## wurtzite-derived Mg2PN3
DFT (LDA) results
heat of formation: -1.2 eV per atom

## NiSc2P (Amm2)
DFT-HSE06 results
heat of formation: -1.1 eV per atom

## AgScS2 (C2)
vdW-DF3-opt1 results
heat of formation: -1.4 eV per atom

## ZnCd2S2Te (I-4m2)
DFT (LDA) results
heat of formation: -0.6 eV per atom

## Ta2PtS3Se3 (P3m1)
DFT (LDA) results
remark: doubtful: it includes the strain energy of another functional's geometry
heat of formation: -0.8 eV per atom

## HgLiKSe2 (I-4m2)
PET-OMAD-S (machine-learned potential) results
heat of formation: -0.9 eV per atom

## Mg4IrCuIn2 (P-6m2)
DFT-HSE06 results
heat of formation: -0.3 eV per atom

## BiTiTe2 (P-6m2)
PET-OMat-S (machine-learned potential) results
heat of formation: -0.4 eV per atom

## ZnLiKS2 (I-4m2)
DFT-HSE06 results
heat of formation: -1.2 eV per atom

## PdSb2 (Pnnm)
DFT-PBEsol results
heat of formation: -0.4 eV per atom

## BaAu2Cu3 (P6/mmm)
DFT-PBEsol results
heat of formation: -0.2 eV per atom

## Cu3Ir (Pmm2)
rMS-RPBEl results
remark: doubtful: it includes the strain energy of another functional's geometry
heat of formation: 0.1 eV per atom

## AlInAg2SeS3 (P1)
DFT-r2SCAN results
heat of formation: -0.7 eV per atom

## NiB (Cmcm)
DFT-r2SCAN results
heat of formation: -0.2 eV per atom
experimental value: formation enthalpy = -46 kJ/mol, or -0.2384 eV/atom (quoted from thermochemical reference data)

## Zn5Cd2BeSe8 (R3m)
DFT-HSE06 results
heat of formation: -0.8 eV per atom

## Pb3Sn2Si3 (Cmm2)
DFT-HSE06 results
heat of formation: 0.3 eV per atom